DFT results

Formula, Symmetry, Case, Theory, Remark, Result, measured
rock-salt LuS, Fm-3m, -, revTPSS, -, volume 19.1 Å^3/atom, volume 19.12 Å³/atom (diffraction)
RbBr, Fm-3m, on the lattice of RbI, DFT (LDA), -, hole conductivity effective mass (directional harmonic mean) 1.465 m₀, -
As1 Ge2 N4 Tl1, I-4, pressure: 2 GPa, DFT-PBEsol, "doubtful: the average over energy may be far from the value at the Fermi level itself, and can even change the other way", "near-Fermi-level density of states (DOS, window half-width ≈ 0.2 eV) 0.679 states/eV per atom", -
Ti3Mn3Sn2, P-6m2, -, revPBE, doubtful, magnetization M 0.71 μB/atom, -